Simulation summary

According to HSE06@PBE, the (10-10) surface of MgS (P63mc) (10.5 Å film) has an ionization potential of 5.04 eV. According to AM05, ordered In0.4Ga0.2Al0.4As (R3m) has a direction-averaged hole mass mh (harmonic mean) of 0.107 m0. According to r²SCAN, the (10-10) surface of HgTe (P3221) (9.6 Å film) has an electron affinity (EA) of 4.11 eV. In experiments on HgTe (F-43m), the electron affinity is 5.5 eV. According to GGA-PBEsol, HfTi2N3 (P-3m1) has an enthalpy of formation of -1.88 eV atom⁻¹. At the PBE+D3(BJ) level, a neutral selenium-on-tin antisite defect in ZrSnS3Se (P3m1) (pure-element reservoirs, 24-atom supercell) shows an E_form of 1.77 eV. According to vdW-DF-cx, a (100)-oriented surface of Co2ZrSi2 (I4/mmm) (7.4 Å thick film) has an electron work function of 4.34 eV. At the PET-MAD-S 1.6 (machine-learned potential) level, a (11-20)-oriented surface of ordered Sr0.5Ca0.5F2 (R-3m) (5.9 Å thick film) shows a surface formation energy of 0.69 J/m². According to MACE-MPA-0+D3(BJ) (machine-learned potential), a (010)-oriented surface of silicon dioxide (Pna2_1) (7.0 Å thick film) has a surface formation energy of 2.05 J/m². In the lab, SiO2 (amorphous) shows a mean surface energy of 0.259 J/m² (296 K, heat of solution). At the GGA-PBE level, the (001) surface of Hf2Au (I4/mmm) (11.7 Å film) shows a nearest-neighbor distance averaged over all atoms of 2.953 Å, a distance between the top and bottom atomic planes of the slab of 9.479 Å and a smallest interatomic separation of 2.951 Å. According to vdW-DF-cx, VFePd3Ni3 (P-4m2) has a magnetic moment of 0.66 μ_B/atom. At the PET-OMat-S (machine-learned potential) level, ordered Cd0.2Zn0.8Te0.5S0.1Se0.4 (Pm) shows a GH of 20.03 GPa, a Young's modulus (Voigt–Reuss–Hill average) of 52.46 GPa, a maximum zone-centre vibrational frequency of the computational cell of 278.8 cm⁻¹, a CdZn4S3Se2–CdZn4Te3Se2 mixing energy (Cm endmembers as reference) of -1.897 meV/atom, a Hill-averaged Poisson ratio of 0.310 and a longitudinal wave speed cL in a polycrystal of 3.720 km/s. According to GFN1-xTB (tight binding), NaTi2O4 (Fd-3m) has a DOS near EF (about ±0.4 eV) of 0.563 states/eV per atom. At the DFT-LDA level, a (101)-oriented surface of KAlTe2 (I4/mcm) (5.3 Å thick film) (remark: doubtful: it includes the strain energy of another functional's geometry) shows a surface formation energy of 0.23 J/m². At the PET-MAD-S 1.6 (machine-learned potential) level, a (010)-oriented surface of ordered Ga0.5Al0.5Sb (Cm) (8.4 Å thick film) shows a surface formation energy of 0.49 J/m². According to GGA-PBE, a (10-10)-oriented surface of VMoO2 (P-3m1) (9.5 Å thick film) (remark: doubtful: the cells may differ in a second way, such as a distortion that only some of them made, so their differences needn't come from the stated change) has an electron work function of 4.02 eV. At the PET-OMat-S (machine-learned potential) level, a neutral S vacancy (next to 3 Mo) in MoNbS2Se2 (P3m1) (24-atom cell, from the pure elements) (remark: doubtful: it includes the strain energy of another functional's geometry) shows an E_form of 3.12 eV. According to r²SCAN, a (110)-oriented surface of B2 AlNi (Pm-3m) (10.2 Å thick film) has an electron work function of 4.86 eV. In experiments on it, the work function is 4.81 eV (CsCl structure (B2), (110) face, photoemission low-energy cutoff). According to HSE, gamma-silicon nitride (Fd-3m) has a calculated largest spacing between adjacent energy levels near the Fermi level of 4.663 eV and a calculated ε(lowest unoccupied) − ε(highest occupied) of 4.663 eV. When it is measured, the band gap is 4.8 eV (c (cubic)). According to PET-OMAD-S (machine-learned potential), a (010)-oriented surface of Nb2CN (Pmmn) (4.4 Å thick film) has a surface formation energy of 1.39 J/m². At the GGA-PBEsol level, zinc-blende boron phosphide shows a bulk modulus K of 169 GPa. As measured, it has a bulk modulus of 170 GPa (zincblende). At the HSEsol level, a neutral germanium-on-titanium antisite defect (site 2 of 2) in ZrTi2GeO8 (Pm) (periodic cell with 24 atoms) shows a calculated largest spacing between adjacent energy levels near the Fermi level of 4.756 eV and a calculated ε(lowest unoccupied) − ε(highest occupied) of 4.756 eV. According to DFT-LDA, an isolated sheet of GeIn2Te4 (R-3m) (2 ML) has an electron work function of 5.36 eV. At the vdW-DF-C09 level, the (110) surface of Pd (Fm-3m) (11.0 Å film) shows a DOS near EF (about ±0.2 eV) of 2.168 states/eV per atom. According to GGA-PBEsol, ScBSe3 (I-4m2) (remark: without LO-TO splitting) has a highest Γ-point phonon frequency of 599 cm⁻¹. According to GGA-PBE, a neutral vacancy on the lead sublattice in Pt5InPb (P4/mmm) (pure-element reservoirs, 28-atom supercell) has an E_form of 3.28 eV. According to r²SCAN, an isolated sheet of Ga6Te3Se2S (remark: doubtful) has an ionization potential of 5.71 eV. According to DFT-LDA, a (010)-oriented surface of cotunnite-type calcium hydride (7.1 Å thick film) has an ionization potential of 4.73 eV. At the rev-vdW-DF2 level, an isolated sheet of ordered W0.5Mo0.5Te2 (Pmn2_1) (thickness 1 layer) shows an enthalpy of formation of -0.08 eV atom⁻¹. According to GGA-PBE, ordered Mg0.5Zn0.5Al2O4 (F-43m) has a length of lattice vector a of 8.172 Å. According to PET-MAD-S 1.6+D3(BJ) (machine-learned potential), an isolated sheet of MoSTe (P-3m1) (thickness 1 layer) has an enthalpy of formation of -0.52 eV atom⁻¹. According to WC, the (0001) surface of rhombohedral Sb (R-3m) (14.7 Å film) (remark: doubtful: it includes the strain energy of another functional's geometry) has a surface formation energy of 0.27 J/m². According to PBE+D3(BJ), a substitutional sulfur impurity at the nitrogen site in w-boron nitride (1 out of 36) (remark: doubtful: the moment doesn't fit the electron count, so bands are partly filled on this k-mesh) has a M_tot per cell of 0.771 μ_B and a largest atomic spin magnetic moment of 0.127 μ_B.